{"formula": "In₄P₂AsSb", "sg": "No. 156", "xc": "GFN1-xTB (tight binding)", "volume [A^3/atom]": 29}
{"formula": "SnGe₃C₂", "sg": "No. 156", "case": "-0.8% isotropic strain within the (0001) plane", "xc": "PET-OMAD-S (machine-learned potential)", "volume [A^3/atom]": 16}
{"formula": "PbSe", "sg": "F-43m", "xc": "GGA-PBEsol", "volume [A^3/atom]": 39, "measured": "PbSe (Fm-3m): volume = 28.67 Å³/atom (298 K, diffraction)"}
{"formula": "2H-MoTe₂", "sg": "No. 194", "xc": "r2SCAN+rVV10", "volume [A^3/atom]": 26, "measured": "volume = 24.96 Å³/atom (diffraction)"}
{"formula": "Zn2SnTe4", "sg": "I-4", "xc": "GGA-PBEsol", "volume [A^3/atom]": 31}
{"formula": "Hf2CrN", "sg": "P63/mmc", "xc": "r2SCAN+rVV10", "remark": "not the ground state", "volume [A^3/atom]": 15}
{"formula": "Sc₃RuGaAl₂Ge₂", "sg": "No. 38", "xc": "DFT-LDA", "volume [A^3/atom]": 17}
{"formula": "VWCo₂Sb₂", "sg": "No. 115", "xc": "HSE", "volume [A^3/atom]": 17}
{"formula": "Sc4NO3", "sg": "Pm-3m", "xc": "r²SCAN", "volume [A^3/atom]": 11}
{"formula": "Hf₂Zr₄B₃C", "sg": "No. 5", "xc": "WC", "volume [A^3/atom]": 16}
{"formula": "Rb₂CaMgAs₂", "sg": "No. 115", "xc": "rVV10", "volume [A^3/atom]": 32}
{"formula": "CsRbLi₂Zn₂O₄", "sg": "No. 21", "xc": "r²SCAN", "volume [A^3/atom]": 15}